SnGeSb4Te2Se6, sheet / DFT-PBEsol / VBM depth below vacuum 5.20 eV
MoPt in No. 187, v_Mo× defect, -1% biaxial strain in the (0001) plane, 36-atom supercell / DFT-PBEsol / mean outward displacement of first-shell atoms from the defect site -0.031 Å / maximum change in position of a host atom 0.057 Å
Hf₃S₂Se₃Te in No. 156 / rev-vdW-DF2 (remark: doubtful) / density of electronic states g(E) within roughly 0.4 eV on either side of the Fermi level 0.144 states/eV per atom
ZrSn₂SeS₅, two-dimensional crystal / HSE03 (remark: doubtful: it includes the strain energy of another functional's geometry) / alloy formation energy referenced to the corresponding ZrSn₂S₆ and ZrSn₂Se₆ sheets -5.004 meV atom⁻¹
CoPt in Pmma, (001) surface, 9.1 Å film / MEAM (force field) / surface energy σ 2.06 J/m²
CdZnTe₂ in No. 160, (11-20)-oriented surface, 9.0-Å-thick slab / bond-order (force field) / surface energy σ 0.62 J/m²
InGaAl₂O₆ in No. 146, Zn_Al defect (site 2 of 2), substituted fraction x = 1/8 / DFT-PBE / energy of substitution 5.80 eV
Cs2Rb3KBr6 in Cmmm / SevenNet-l3i5 (machine-learned potential) / K_0 14 GPa
Ta₂Co in No. 140 / DFT-PBEsol / cell volume per atom 15.0 Å^3/atom; vs experiment: volume 15.49 Å³/atom (diffraction)
InGa₂AlAs₄ in No. 1, Ge_Ga defect (site 2 of 2), substituted fraction x = 1/8 / SevenNet-l3i5 (machine-learned potential) / energy of substitution 0.83 eV
bcc Au, (110)-oriented surface, 11.5-Å-thick slab / DFT-PBE (remark: doubtful: it includes the strain energy of another functional's geometry) / surface energy σ 0.71 J/m²; vs experiment: Au (Fm-3m): mean surface energy 1.35 J/m²
TiMo in No. 65, (100)-oriented surface, 7.9-Å-thick slab / DFT (LDA) / density of electronic states g(E) within roughly 0.2 eV on either side of the Fermi level 1.299 states/eV per atom
Ta₂NbW₅C₂N₆ in No. 107 / PET-OMAD-S (machine-learned potential) (remark: doubtful: it relaxed to a cell whose proportions differ from the given one's by over 8%) / K_0 318 GPa
Hf2ZrSTe3Se2 in Cm / r2SCAN+D3(BJ) / density 6.761 g cm⁻³ / average nearest-neighbor distance 2.678 Å / unit cell dimension a 19.89 Å / b-axis lattice constant 3.847 Å / c-axis lattice parameter 6.569 Å / angle β between the conventional lattice vectors a and c 93.76 deg
HgZnSe₂ in No. 186 / PET-OMAD-S (machine-learned potential) (remark: without LO-TO splitting) / maximum zone-center phonon frequency (no LO-TO splitting) 226 cm⁻¹
In2Ga2AlAs5 in R3m, (11-20) surface, 8.4 Å film / DFT-r2SCAN / VBM depth below vacuum 5.29 eV
IrPtGeSi in No. 26, v_Pt× defect, 32-atom supercell, referenced to the pure elements / DFT-PBEsol / formation energy E_f 2.31 eV
GeSiO4 in C2, Sb substituting for Ge, 1 in 6 / DFT-PBEsol / total magnetic moment per cell 1 Bohr magnetons / maximum site-projected spin moment 0.201 Bohr magnetons
Ba2HfRuO6 in P4/mmm, F substituting for O (next to 2 Ru), 16.7% F / DFT-r2SCAN (remark: not the ground state) / density of electronic states g(E) within roughly 0.4 eV on either side of the Fermi level 0.198 states/eV per atom
ScCu2AlO4 in P-3m1, (11-20) surface, 6.0 Å film / DFT (LDA) / surface energy σ 1.18 J/m²
CdAlGaSe₄ in No. 82 / PET-OMAD-S+D3(BJ) (machine-learned potential) / modulus of rigidity (Hill average) 21.40 GPa / VRH Young's modulus 54.72 GPa / elastic tensor component C11 59.35 GPa / elastic tensor component C12 27.01 GPa / elastic tensor component C13 35.22 GPa / elastic tensor component C33 57.64 GPa
SnGe₂Si₃N₈ in No. 6, Sb_Ge defect (site 1 of 2), substituted fraction x = 1/4 / DFT-PBE (remark: doubtful: it includes the strain energy of another functional's geometry) / energy of substitution 3.76 eV
HfTaS₂Se₂ in No. 10, two-dimensional crystal, 1 layer thick / DFT (LDA) / density of electronic states g(E) within roughly 0.2 eV on either side of the Fermi level 0.367 states/eV per atom
HfW in No. 221, (110)-oriented surface, 9.3-Å-thick slab / DFT-PBEsol / surface energy σ 2.30 J/m²
rock-salt HfN, Sc_Hf defect, substituted fraction x = 1/27 / DFT-PBE / unit cell dimension a 4.546 Å / avg. dopant–NN distance (6 neighbors) 2.273 Å / ΔV_atom/V_atom -0.100 %
ZrSiC₂ in No. 160, (11-20)-oriented surface, 8.2-Å-thick slab / DFT (LDA) / VBM depth below vacuum 3.99 eV
HfZr in No. 164 / DFT-PBEsol / E_form 0.01 eV atom⁻¹
PdAu, (11-20)-cut slab, film thickness ~7 Å, {110}-oriented with respect to the parent cubic axes, Ag in place of the outermost Pd / DFT-PBE (remark: doubtful) / density of electronic states g(E) within roughly 0.2 eV on either side of the Fermi level 0.398 states/eV per atom
InSbSe₃ in No. 160, two-dimensional crystal, 1 layer thick / HSE06@PBE (remark: doubtful) / E_vac − E_CBM 4.82 eV
Si3H, sheet / WC / VBM depth below vacuum 4.80 eV
SnGe₄Si in No. 156, (11-20)-oriented surface, 6.2 Å film with H-terminated surfaces / DFT-PBE / E_vac − E_CBM 3.54 eV
orthorhombic tridymite (SiO₂) in No. 20, (110)-oriented surface, 13.2-Å-thick slab / HSE06@PBE / calculated E_g^dir 3.478 eV; vs experiment: bulk SiO2 (P42/mnm): optical gap 8.75 eV (single crystal, 290 K, optical absorption threshold)